Task: estimate the PET-OMat-S (machine-learned potential) result for VCo₂Zn [Fm3̄m] (remark: without LO-TO splitting).
Answer: top optical phonon 251 cm-1

Q: What does PET-OMAD-S (machine-learned potential) give for Ga3As3Te4Se2 [P-1] (remark: without LO-TO splitting)?
A: The top optical phonon is 167 cm-1.

Q: What does DFT-PBEsol give for NiAs-type niobium(II) sulfide [P6₃/mmc] (+1% strain applied along the [11̄00] axis) (remark: without LO-TO splitting)?
A: The top optical phonon is 396 cm-1.

Task: estimate the DFT-HSE06 result for MoCr7 [I4/mmm] (+1% biaxial strain in the (001) plane) (remark: without LO-TO splitting).
Answer: top optical phonon 363 cm-1

Task: estimate the DFT-r2SCAN result for SrAg2InGe [Imm2] (remark: without LO-TO splitting).
Answer: top optical phonon 199 cm-1

Q: What does DFT-PBEsol give for K₂ZnGeCl₆ [R3] (remark: without LO-TO splitting)?
A: The top optical phonon is 344 cm-1.

Q: What does optPBE-vdW give for Cd₃Se₂Te [P3m1] (remark: without LO-TO splitting)?
A: The top optical phonon is 178 cm-1.

Task: estimate the BEEF-vdW result for Ti₃Au [P4/mmm] (+2% (001) biaxial strain, out-of-plane dimension fixed) (remark: without LO-TO splitting).
Answer: top optical phonon 265 cm-1

Q: What does DFT-HSE06 give for As2O3 [P31c] (remark: without LO-TO splitting)?
A: The top optical phonon is 817 cm-1.
When As2O3 (P21/c) is measured, the highest zone-centre phonon is 814 cm⁻¹ (Raman).

Task: estimate the DFT-PBEsol result for InAl₄P₃Bi₂ [R3m] (remark: without LO-TO splitting).
Answer: top optical phonon 414 cm-1

Q: What does DFT-PBEsol give for Y₂Sc₂Si₂N [I4/mmm] (remark: without LO-TO splitting)?
A: The top optical phonon is 551 cm-1.

Task: estimate the MACE-MPA-0 (machine-learned potential) result for TaRuZnNi [Pmmm] (remark: without LO-TO splitting).
Answer: top optical phonon 238 cm-1

Q: What does MACE-MPA-0 (machine-learned potential) give for Ba2CaAu [Amm2] (remark: doubtful: it relaxed to a cell whose proportions differ from the given one's by over 8%; without LO-TO splitting)?
A: The top optical phonon is 141 cm-1.

Q: What does DFT-PBEsol give for Ga7P3As4 [R3m] (remark: without LO-TO splitting)?
A: The top optical phonon is 369 cm-1.

Q: What does PET-MAD-S 1.6 (machine-learned potential) give for Fr₂AgGaF₆ [Fm3̄m] (+1.5% (111) biaxial strain, out-of-plane dimension fixed) (remark: without LO-TO splitting)?
A: The top optical phonon is 460 cm-1.

Q: What does rev-vdW-DF2 give for CdI2-type hafnium(IV) selenide (-1% strain applied along the [112̄0] axis) (remark: without LO-TO splitting)?
A: The top optical phonon is 217 cm-1.